{"compound": "O3-NaRhO2", "system": "biaxial ε∥ = +3%, (0001) plane", "method": "PBEsol", "static permittivity": 11.2}
{"compound": "Mg2Cd", "space_group": "Fm-3m", "method": "r²SCAN", "density of states within about 0.2 eV of the Fermi level [states/eV per atom]": 0.471, "mean Fermi velocity [10⁵ m/s]": 9.798}
{"compound": "Pt7Cu3", "space_group": "C2", "method": "PET-OMat-S (machine-learned potential)", "remark": "without LO-TO splitting", "top optical phonon [cm-1]": 196}
{"compound": "Hf3Nb3CrN7", "space_group": "Cm", "method": "SevenNet-0 (machine-learned potential)", "remark": "without LO-TO splitting", "top optical phonon [cm-1]": 597}
{"compound": "matlockite-type SrFCl", "space_group": "P4/nmm", "system": "uniaxially strained by +3% along [100]", "method": "PBEsol", "volume [Å³/atom]": 19.5, "observed": "unstrained SrFCl (P4/nmm): volume = 19.74 Å³/atom (diffraction)"}
{"compound": "In2GeSiO7", "space_group": "Cm", "system": "biaxial ε∥ = -2.25%, (001) plane", "method": "PBEsol", "longest distance from In to its first shell of neighbours [Å]": 2.271, "strain normal to the (001) plane [%]": 2.327}
{"compound": "rock-salt lead sulphide", "method": "PBE", "lattice constant a [Å]": 6.003, "density [g/cm³]": 7.346, "mean distance to the nearest neighbour [Å]": 3.002, "shortest distance from Pb to its first shell of neighbours [Å]": 3.002, "longest distance from Pb to its first shell of neighbours [Å]": 3.002, "observed": "a = 5.94 Å (300 K), density = 7.59 g/cm³ (galena)"}
{"compound": "dihafnium silicide", "space_group": "I4/mcm", "method": "PBE", "volume [Å³/atom]": 18.8}
{"compound": "table salt", "method": "PBE", "static permittivity": 6.5, "observed": "static permittivity = 5.9 (halite, at 1 MHz)"}
{"compound": "Zr2Au", "space_group": "I4/mmm", "method": "r²SCAN", "remark": "without LO-TO splitting", "top optical phonon [cm-1]": 217}
{"compound": "Cd4Te3S", "space_group": "Cm", "method": "PBEsol", "volume [Å³/atom]": 31.8}
{"compound": "vanadium dioxide", "space_group": "Pmc21", "system": "biaxial ε∥ = +3%, (001) plane", "method": "PBE", "remark": "not the ground state", "net moment [μB/atom]": 0.00}
{"compound": "B2 TiRu", "space_group": "Pm-3m", "system": "-1.2% uniaxial strain along [110]", "method": "PBE", "lowest optical phonon at the zone centre (negative if imaginary) [cm⁻¹]": 217.8}
{"compound": "rock-salt YN", "space_group": "Fm-3m", "system": "+1.6% biaxial strain in the (001) plane, other dimensions held", "method": "LDA", "remark": "doubtful: the gap is so narrow that the bands may be crossed or inverted", "theoretical smallest direct gap [eV]": 0.542, "observed": "unstrained YN (Fm-3m): smallest direct gap = 1.45 eV (powder, optical absorption edge)"}
{"compound": "ω-niobium metal", "method": "PBE", "density [g/cm³]": 8.345, "mean distance to the nearest neighbour [Å]": 2.681, "lattice constant a [Å]": 4.888, "lattice constant c [Å]": 2.681, "mean distance from the Nb site to its first shell of neighbours [Å]": 3.000, "observed": "Nb (Im-3m): density = 8.57 g/cm³ (at STP)"}
{"compound": "ScZn2SbO6", "space_group": "Fm-3m", "method": "r²SCAN", "remark": "doubtful: it includes the strain energy of another functional's geometry", "energy of formation [eV/atom]": -1.53}